{"formula": "BaMo6Se8", "sg": "R-3", "xc": "DFT (r2SCAN)", "N(E_F) [per eV per atom]": 0.54}
{"formula": "FeMgPt6", "sg": "P4/mmm", "xc": "DFT (r2SCAN)", "shear elastic modulus [GPa]": 90.0, "modulus of elasticity in tension [GPa]": 238, "Poisson's coefficient ν": 0.32, "crystal density [g/cm³]": 17.4, "bulk modulus under hydrostatic loading [GPa]": 225, "Ranganathan–Ostoja-Starzewski anisotropy index": 0.42}
{"formula": "PrNi2Bi2", "sg": "P4/nmm", "xc": "DFT (r2SCAN)", "ε″ (interband, 3 eV)": 13, "ε″ (interband, 5 eV)": 12}
{"formula": "Ba2S8U3", "sg": "C2/m", "xc": "r²SCAN+rVV10", "μ_0M [T]": 0.18, "spin polarization at the Fermi level [%]": 100}
{"formula": "InSr2", "sg": "Pnma", "xc": "DFT (r2SCAN)", "reflectance at 450 nm [%]": 49, "reflectance at 550 nm [%]": 58, "reflectance at 633 nm [%]": 54, "reflectance at 650 nm [%]": 53}
{"formula": "Au2GeInTe4", "sg": "I-4", "xc": "r²SCAN+rVV10", "Au 5d PDOS per atom integrated over occupied states": 9.7, "occupied Au 5d band centre relative to E_F [eV]": -4.43, "In 5s PDOS per atom integrated over occupied states": 1.2, "occupied In 5s band centre relative to E_F [eV]": -6.75, "In 5p PDOS per atom integrated over occupied states": 1.7, "Ge 4s PDOS per atom integrated over occupied states": 1.7}
{"formula": "Ge4PdPt3", "sg": "Pm", "xc": "DFT (r2SCAN)", "atomic volume [Å³/atom]": 16.4}
{"formula": "Cl6ErInSr", "sg": "P-31c", "xc": "r²SCAN+rVV10", "hole effective mass m_h* in the (001) plane [m0]": 1.1, "hole mass parallel to the c-axis [m0]": 0.97}
{"formula": "Al4La4O15SrTi", "sg": "Cmmm", "xc": "DFT (r2SCAN)", "valence-band separation E_v1 − E_v2 [eV]": 0.00}
{"formula": "In3GaSn", "sg": "P21/m", "xc": "DFT (r2SCAN)", "ε″ (interband, 3 eV)": 6.9, "ε″ (interband, 5 eV)": 1.5}
{"formula": "BaGe2Ni5", "sg": "Immm", "xc": "DFT (r2SCAN)", "average QTAIM atomic volume of Ba [Å^3]": 22.8, "average QTAIM atomic volume of Ni [Å^3]": 14.0, "average QTAIM atomic volume of Ge [Å^3]": 15.3}
{"formula": "Cu3FeS4", "sg": "P-43m", "xc": "DFT (r2SCAN)", "ε″ (interband, 0.5 eV)": 30, "ε″ (interband, 0.75 eV)": 8.0, "ε″ (interband, 1 eV)": 5.9, "ε″ (interband, 1.25 eV)": 3.4, "ε″ (interband, 1.5 eV)": 1.6, "ε″ (interband, 2 eV)": 8.8}
{"formula": "Co6In5Mn", "sg": "Cmmm", "xc": "DFT (r2SCAN)", "In 5p PDOS per atom integrated over occupied states": 2.5, "occupied In 5p band centre relative to E_F [eV]": -3.88}
{"formula": "Mg3Sn8Sr3", "sg": "Immm", "xc": "DFT (r2SCAN)", "ΔH_f [eV per atom]": -0.34}
{"formula": "Al6Ca4O12Te", "sg": "I-43m", "xc": "DFT (r2SCAN)", "ΔH_f [eV per atom]": -3.21}
{"formula": "SrPdO(PO4)", "sg": "C2/c", "xc": "DFT (r2SCAN)", "ΔH_f [eV per atom]": -2.14}
{"formula": "Au4GeIn", "sg": "C2/m", "xc": "DFT (r2SCAN)", "gold 5d density of states at the Fermi energy per eV per gold atom": 0.080, "indium 5s density of states at the Fermi energy per eV per indium atom": 0.091, "indium 5p density of states at the Fermi energy per eV per indium atom": 0.36, "germanium 4s density of states at the Fermi energy per eV per germanium atom": 0.079, "germanium 4p density of states at the Fermi energy per eV per germanium atom": 0.42}
{"formula": "Ga5Ru6Sc", "sg": "Immm", "xc": "DFT (r2SCAN)", "plasma frequency [eV]": 4.47, "Fermi-surface rms average of v_F [×10⁵ m/s]": 3.86, "ρλ [×10⁻¹⁶ Ω m²]": 10.5, "smallest principal plasma frequency [eV]": 3.86, "plasma frequency along the direction where it is highest [eV]": 4.95, "resistivity–mean free path product along the best axis [×10⁻¹⁶ Ω m²]": 9.07}
{"formula": "CNSnZr3", "sg": "P-3m1", "xc": "DFT (r2SCAN)", "Zr 4d PDOS per atom integrated over occupied states": 2.8, "occupied Zr 4d band centre relative to E_F [eV]": -3.15, "Sn 5s PDOS per atom integrated over occupied states": 1.4, "occupied Sn 5s band centre relative to E_F [eV]": -7.77, "Sn 5p PDOS per atom integrated over occupied states": 2.7, "occupied Sn 5p band centre relative to E_F [eV]": -3.25}
{"formula": "hexagonal perovskite Ba5O15Ta4", "lab value": "band gap 4.5 eV (powder, diffuse reflectance)", "xc": "DFT (r2SCAN)", "r2SCAN band gap without spin-orbit coupling [eV]": 3.62}
{"formula": "Ba3Ni2Sr", "sg": "C2/m", "xc": "r²SCAN+rVV10", "net spin moment [μB per atom]": 0.00}
{"formula": "C22H22CoN4O6", "sg": "P-1", "xc": "r²SCAN+rVV10", "hole effective mass parallel to the layers [m0]": 9.6, "m*_DOS,h [m0]": 6.6, "effective density of states in the valence band at 300 K [cm⁻³]": 4.2e+20, "ΔE to next VB (same spin) [eV]": 0.08, "depth of the opposite-spin valence-band top below the VBM [eV]": 0.36}
{"formula": "ClF4Pu2", "sg": "R-3m", "xc": "DFT (r2SCAN)", "ΔH_f [eV per atom]": -3.71}
{"formula": "Br6PbPrTl", "sg": "P-31c", "xc": "r²SCAN+rVV10", "atomic volume [Å³/atom]": 38.3}
{"formula": "GeK4Se6Sn", "sg": "P1", "xc": "r²SCAN+rVV10", "NN Ge–Se separation [Å]": 2.30, "NN Sn–Se separation [Å]": 2.47, "NN K–Se separation [Å]": 3.25}
{"formula": "In3La3PdRh2", "sg": "P-62m", "xc": "DFT (r2SCAN)", "absolute value of eQV_zz/h at the indium nucleus [MHz]": 23.1, "In NQR frequency ν_NQR (highest line) [MHz]": 3.67}
{"formula": "InMgZr6", "sg": "P4/mmm", "xc": "DFT (r2SCAN)", "zirconium 4d density of states at the Fermi energy per eV per zirconium atom": 1.06, "indium 5s density of states at the Fermi energy per eV per indium atom": 0.012, "indium 5p density of states at the Fermi energy per eV per indium atom": 0.15}
{"formula": "Ga2Ni3Y", "sg": "P6/mmm", "xc": "DFT (r2SCAN)", "ΔH_f [eV per atom]": -0.56}
{"formula": "Cl8Mg3Ni", "sg": "R-3m", "xc": "r²SCAN+U+rVV10", "energy above the ground-state hull [meV/atom]": 6, "crystal density [g/cm³]": 2.66}
{"formula": "Nd2(HPO3)3·H2O", "sg": "P2_1/c", "xc": "DFT (r2SCAN)", "average QTAIM atomic volume of Nd [Å^3]": 16.4, "average QTAIM atomic volume of H [Å^3]": 6.1, "average QTAIM atomic volume of P [Å^3]": 3.7, "average QTAIM atomic volume of O [Å^3]": 16.3}
{"formula": "GaNiTi2", "sg": "P4/mmm", "xc": "DFT (r2SCAN)", "ε″ (interband, 0.5 eV)": 59, "ε″ (interband, 0.75 eV)": 34, "ε″ (interband, 1 eV)": 35, "ε″ (interband, 1.25 eV)": 25, "ε″ (interband, 1.5 eV)": 23, "ε″ (interband, 2 eV)": 20}
{"formula": "Ti5TaFe6", "sg": "Cmmm", "xc": "DFT (r2SCAN)", "d ln μ/d ln V of the magnetic moment μ": 8.59, "bulk modulus under hydrostatic loading [GPa]": 140}